formula; space group; system; functional; result; experiment
tungsten molybdenum silicide (W2MoSi6); Fmmm; Nb-for-W substitution (NbW), site fraction 1/6; DFT (PBE); "lattice constant a 4.568 Å; lattice constant b 7.910 Å; lattice constant c 13.71 Å; mean distance from the doped site to its 10 nearest neighbours 2.646 Å; change in volume per atom 0.839 %"; -
cubic BAs; F-43m; (110) surface, 6.7 Å film; DFT (PBEsol); surface energy 1.68 J/m²; -
tantalum hemicarbide; R-3m; -; PET-OMAD-S (machine-learned potential); volume 13.8 Å³ per atom; Ta2C (P-3m1): volume 13.77 Å³/atom (293 K, diffraction)
ordered Hf0.5Zr0.5S2; P2/m; sheet, layer count 3; PBE+D3(BJ); ionization potential 6.34 eV; -
rock-salt LiBr; Fm-3m; -; PBE0; calculated band gap 7.08 eV; band gap 7.6 eV (rock salt, mostly low-temperature values)
manganese monosulfide; R-3m; neutral vacancy on the Mn sublattice (VMn), 28 atoms/cell; DFT (PBEsol); "mean outward shift of the defect site's first shell of neighbours 0.111 Å; largest shift of a host atom 0.146 Å"; -
3R-copper indium oxide; -; -; DFT (PBE); calculated band gap 0.28 eV; -
potassium silver gold phosphide (K4AgAuP2); C2/m; -; r2SCAN meta-GGA; mean electron effective mass 0.32 electron masses; -